{"formula": "Na2TaNbO6", "sg": "R3", "case": "-1% biaxial strain in the (0001) plane", "xc": "r2SCAN", "lattice strain perpendicular to the (0001) planes [%]": 0.753}
{"formula": "NiAs-type NiS", "case": "under biaxial strain of +2% in the (0001) plane, other dimensions fixed", "xc": "MACE-MPA-0 (machine-learned potential)", "lowest zone-center optical phonon frequency (negative if imaginary) [cm^-1]": 51.70}
{"formula": "Sn2GeC", "sg": "Pm", "xc": "PBEsol", "average DOS within approximately ±0.4 eV of the Fermi level [states/eV per atom]": 0.328}
{"formula": "β-Si3N4", "sg": "P63/m", "xc": "rSCAN", "atomic volume [Å³/atom]": 10.3, "expt.": "volume 10.40 Å³/atom (295 K, diffraction)"}
{"formula": "Cs2RbTaS8", "sg": "I-42m", "xc": "LDA", "atomic volume [Å³/atom]": 26.5}
{"formula": "CoAgCu2", "sg": "Pmm2", "case": "uniaxially strained by +1.6% along [001]", "xc": "PBEsol", "maximum distance from Co to its first-shell neighbors [Å]": 2.692}
{"formula": "CuAlO2", "sg": "Pna21", "case": "+2% equibiaxial strain in (010)", "xc": "WC", "CBM effective mass [m_0]": 0.61}
{"formula": "LaEuO3", "sg": "P3m1", "xc": "MACE-MPA-0 (machine-learned potential)", "atomic volume [Å³/atom]": 15.9}
{"formula": "ordered Ta0.25Nb0.75C", "sg": "Pmm2", "case": "under biaxial strain of +3.6% in the (100) plane, other dimensions fixed", "xc": "r2SCAN", "average DOS within approximately ±0.4 eV of the Fermi level [states/eV per atom]": 0.231}
{"formula": "InBPAs", "sg": "Pmm2", "xc": "PET-OMAD-S (machine-learned potential)", "incompressibility [GPa]": 89}
{"formula": "Ni", "xc": "PBEsol", "atomic volume [Å³/atom]": 10.4, "expt.": "volume 10.94 Å³/atom (diffraction)"}
{"formula": "ordered Sr1.5Ca1.5AuZn0.5Hg0.5", "sg": "Amm2", "case": "+1.2% equibiaxial strain in (001)", "xc": "PBEsol", "elastic strain energy [meV atom⁻¹]": 1.544, "average in-plane stress (tensile positive) [GPa]": 0.669}
{"formula": "4H-ZnS", "case": "P63mc starting geometry (form 2)", "xc": "PBE", "lowest zone-center optical phonon frequency (negative if imaginary) [cm^-1]": 53.79, "⟨ε∞⟩": 5.884, "static refractive index n(0) averaged over directions": 2.426, "birefringence (ne − no)": 0.011, "expt.": "ZnS (phase not stated): electronic permittivity 5.07 (300 K), refractive index 2.35 (visible to near-IR); ZnS (wurtzite, P63mc): size of the birefringence 0.004 (single crystal, at 1400 nm)"}
{"formula": "Pt3Hg3Sn2", "sg": "Pm", "xc": "PET-OMat-S (machine-learned potential)", "arithmetic mean of the Voigt and Reuss shear moduli [GPa]": 16.62, "Hill-averaged Young's modulus [GPa]": 46.54}
{"formula": "GeInSbTe4", "case": "isolated sheet", "xc": "MACE-MPA-0 (machine-learned potential)", "formation energy from the elements [eV atom⁻¹]": -0.18}
{"formula": "ordered Hg0.5Zn0.5Se", "sg": "P3m1", "case": "at 1.5 gigapascals", "xc": "r2SCAN", "remark": "doubtful: the gap is so narrow that the bands may be crossed or inverted", "calculated smallest direct gap [eV]": 0.111}